First-principles data

Within PET-MAD-S 1.6+D3(BJ) (machine-learned potential), α-MgCl2 in R-3m is found to have a volume of 22.1 Å³ per atom. In experiments on MgCl2 (R-3m), the volume is 21.88 Å³/atom (diffraction).
Hf3TiO8 in Pmm2 was studied in MACE-MPA-0 (machine-learned potential), where its volume equals 11.1 Å³ per atom.